First-principles data

1. Cd₇SSe₅Te (R3m, No. 160): PET-OMat-S (machine-learned potential) (remark: without LO-TO splitting) highest zone-center phonon 204 cm⁻¹
2. SnPt₂SeS₂ (C2/m, No. 12): PBEsol (remark: without LO-TO splitting) highest zone-center phonon 347 cm⁻¹
3. FeNi2 (P-3m1): PBEsol (remark: without LO-TO splitting) highest zone-center phonon 298 cm⁻¹
4. TiCoSi (F4̄3m, No. 216): PBEsol (remark: without LO-TO splitting) highest zone-center phonon 320 cm⁻¹
5. LiHg₂TlS₄ (I4̄2m, No. 121): PBEsol (remark: without LO-TO splitting) highest zone-center phonon 367 cm⁻¹
6. Ag2ClI (P3m1): PBEsol (remark: without LO-TO splitting) highest zone-center phonon 187 cm⁻¹
7. MnAgIn2Te4 (I-42m): PET-OMat-S (machine-learned potential) (remark: without LO-TO splitting) highest zone-center phonon 181 cm⁻¹
8. FeW₃ (Fm3̄m, No. 225): PET-OMat-S (machine-learned potential) (remark: without LO-TO splitting) highest zone-center phonon 193 cm⁻¹
9. Cs₂UO₂Cl₄ (C2/m, No. 12), +1.5% biaxial strain parallel to (010): r2SCAN (remark: without LO-TO splitting) highest zone-center phonon 907 cm⁻¹; vs measured: unstrained Cs2UO2Cl4 (C2/m): highest zone-centre phonon = 922 cm⁻¹ (infrared spectroscopy)
10. SnGe4SiN8 (I-4): PBEsol (remark: without LO-TO splitting) highest zone-center phonon 857 cm⁻¹
11. LiGaSTe (Cc): PBEsol (remark: without LO-TO splitting) highest zone-center phonon 382 cm⁻¹
12. ScTiO₃ (Pmn2₁, No. 31): MACE-MPA-0+D3(BJ) (machine-learned potential) (remark: without LO-TO splitting) highest zone-center phonon 641 cm⁻¹
13. VNbO₄ (P4̄m2, No. 115): PET-OMat-S (machine-learned potential) (remark: without LO-TO splitting) highest zone-center phonon 652 cm⁻¹
14. Sr₂GeTe₄ (P2₁/m, No. 11): PET-OMat-S (machine-learned potential) (remark: without LO-TO splitting) highest zone-center phonon 225 cm⁻¹
15. L10 NiFe, uniaxial strain ∥ [110]: +2.25%, transverse dimensions constant: r2SCAN (remark: without LO-TO splitting) highest zone-center phonon 295 cm⁻¹
16. ordered Hf₀.₅Ti₀.₅MoN (Pm, No. 6): MACE-MPA-0 (machine-learned potential) (remark: without LO-TO splitting) highest zone-center phonon 500 cm⁻¹
17. YSb₂O₄Cl (P4/mmm, No. 123): r2SCAN (remark: without LO-TO splitting) highest zone-center phonon 567 cm⁻¹
18. Pb₃Cd₂S₃Te₂ (R3m, No. 160): PET-MAD-S 1.6 (machine-learned potential) (remark: without LO-TO splitting) highest zone-center phonon 233 cm⁻¹
19. TiSn₄S₈Se₂ (C2/m, No. 12): PET-OMat-S+D3(BJ) (machine-learned potential) (remark: without LO-TO splitting) highest zone-center phonon 329 cm⁻¹
20. Zr2W3TiC6 (P4mm): PET-OMat-S (machine-learned potential) (remark: without LO-TO splitting) highest zone-center phonon 682 cm⁻¹
21. ordered AgAl₀.₅Ga₀.₅O₂ (P2/m, No. 10): SevenNet-0 (machine-learned potential) (remark: without LO-TO splitting) highest zone-center phonon 624 cm⁻¹
22. LaRhH₆ (R3̄m, No. 166): vdW-DF3-opt1 (remark: without LO-TO splitting) highest zone-center phonon 1948 cm⁻¹
23. V₂Ni₂Au (P4/mbm, No. 127): SevenNet-l3i5 (machine-learned potential) (remark: without LO-TO splitting) highest zone-center phonon 305 cm⁻¹
24. V₂PdNi₃ (P4/mmm, No. 123): r2SCAN (remark: without LO-TO splitting) highest zone-center phonon 297 cm⁻¹